Calculated properties

## hexagonal SrIr₆SiAs₃ [P6̄m2]
r2SCAN results
resistivity × MFP, worst axis: 32.9 ×10⁻¹⁶ Ω m²

## monoclinic Sc₃AsTe₂ [C2/c]
r2SCAN results
distance between the nearest scandium and arsenic atoms: 2.70 angstrom
distance between the nearest scandium and tellurium atoms: 2.89 angstrom

## monoclinic Sc₃Ag₄Ga₂ [C2/m]
r2SCAN results
formation energy from the elements: -0.35 eV/atom

## La3Fe2 [C2/m]
r2SCAN results
5d orbital population per La atom (occupied states): 2.4
centre of gravity of the occupied La 5d states with respect to the Fermi energy: -1.38 eV
4f orbital population per La atom (occupied states): 0.1
centre of gravity of the occupied La 4f states with respect to the Fermi energy: -1.05 eV
3d orbital population per Fe atom (occupied states): 6.7
centre of gravity of the occupied Fe 3d states with respect to the Fermi energy: -2.44 eV

## orthorhombic BiMo₂F₁₁ [Ibam]
r2SCAN+U results
net spin moment: 0.00 μ_B/atom

## CsHgBr3 [P3121]
r2SCAN+rVV10 results
valence-band separation E_v1 − E_v2: 0.22 eV

## orthorhombic CaIrAl₂ [Pnma]
r2SCAN results
real part of the dielectric function at 633 nm: 2.7
imaginary dielectric function ε_2(633 nm): 17

## orthorhombic V₄W₃Rh [Pmmm]
r2SCAN results
DOS at the Fermi level: 0.63 per eV per atom

## orthorhombic Fe₃Sn [Pmmn]
r2SCAN results
net spin moment: 2.01 μ_B/atom
lab value: Fe3Sn (P63/mmc): net moment = 1.7 μB/atom (at 2 K, by SQUID magnetometry, on a single crystal)

## monoclinic CuSe₃O₉ [Cc]
r2SCAN results
valence band effective density of states N_v at 300 K: 6.5e+20 cm^-3
energy offset ΔE to the next same-spin valence band: 0.00 eV
ΔE to VB top of opposite spin: 0.27 eV

## triclinic Mn(C₃H₆O)₂(SCN)₂ [P1̄]
r2SCAN+rVV10 results
distance between the nearest hydrogen and carbon atoms: 1.09 angstrom
distance between the nearest nitrogen and carbon atoms: 1.17 angstrom
distance between the nearest carbon and oxygen atoms: 1.23 angstrom
distance between the nearest carbon and sulfur atoms: 1.62 angstrom
distance between the nearest nitrogen and manganese atoms: 2.08 angstrom

## Mg3Ag4In2 [P-3m1]
r2SCAN results
bulk modulus K: 73 GPa

## monoclinic NiRh₂B₂ [C2/c]
r2SCAN results
ε_2 at 0.5 eV excluding the intraband (Drude) term: 65
ε_2 at 0.75 eV excluding the intraband (Drude) term: 40
ε_2 at 1 eV excluding the intraband (Drude) term: 32
ε_2 at 1.25 eV excluding the intraband (Drude) term: 30
ε_2 at 1.5 eV excluding the intraband (Drude) term: 25
ε_2 at 2 eV excluding the intraband (Drude) term: 23

## orthorhombic K₂EuWO₄(PO₄) [Ibca]
r2SCAN results
local magnetic moment on Eu: 5.96 Bohr magnetons

## tetragonal Ca₂Ni₃PtSb₄ [P4̄m2]
r2SCAN results
DOS at the Fermi level: 0.50 per eV per atom

## rhombohedral Rb₂CaZn₃F₁₂ [R3̄m]
r2SCAN results
4p orbital population per Rb atom (occupied states): 6.0
centre of gravity of the occupied Rb 4p states with respect to the Fermi energy: -7.79 eV
3d orbital population per Zn atom (occupied states): 9.7
centre of gravity of the occupied Zn 3d states with respect to the Fermi energy: -4.33 eV
2p orbital population per F atom (occupied states): 5.7
centre of gravity of the occupied F 2p states with respect to the Fermi energy: -2.26 eV

## monoclinic LiHCl₂ [Cm]
r2SCAN+rVV10 results
m_e* (2° from [001]): 0.32 m_e
b-axis electron effective mass: 0.67 m_e
electron effective mass at 2° from the normal to the bc plane: 0.70 m_e

## triclinic C₈H₂₀Cl₅Hg₂N [P1̄]
r2SCAN+rVV10 results
average Bader volume per N atom: 7.2 Å3
average Bader volume per H atom: 6.0 Å3
average Bader volume per Hg atom: 22.7 Å3
average Bader volume per C atom: 8.6 Å3
average Bader volume per Cl atom: 30.9 Å3

## Sc2PdPt3Si4 [P-4m2]
r2SCAN results
D(E_F) with spin-orbit interaction: 0.49 per eV per atom

## tetragonal Co₅Ir₄ [I4/mmm]
r2SCAN results
net spin moment: 1.32 μ_B/atom

## orthorhombic Sc₇Pd₂Te₂ [Imm2]
r2SCAN results
average Bader volume per Sc atom: 14.2 Å3
average Bader volume per Pd atom: 37.1 Å3
average Bader volume per Te atom: 37.0 Å3

## tetragonal LaYIr₂B₂N₂ [P4mm]
r2SCAN results
ε_2 at 0.5 eV excluding the intraband (Drude) term: 22
ε_2 at 0.75 eV excluding the intraband (Drude) term: 25
ε_2 at 1 eV excluding the intraband (Drude) term: 22
ε_2 at 1.25 eV excluding the intraband (Drude) term: 11
ε_2 at 1.5 eV excluding the intraband (Drude) term: 9.8
ε_2 at 2 eV excluding the intraband (Drude) term: 9.5

## monoclinic Li₄SnIrO₆ [C2]
r2SCAN results
convex hull distance ΔE_hull: 22 meV per atom
cohesive energy: 4.60 eV/atom
mass density: 6.25 g/cm³
ΔH_f (incl. SOC): -1.796 eV/atom

## C13H13N5O [P-1]
r2SCAN + spin-orbit coupling results
valence-band spin splitting: 0.00 meV
coefficient α of the SOC-induced valence-band spin splitting: 0.00 eV Å
conduction-band spin splitting: 0.00 meV
conduction-band spin-splitting constant α: 0.00 eV Å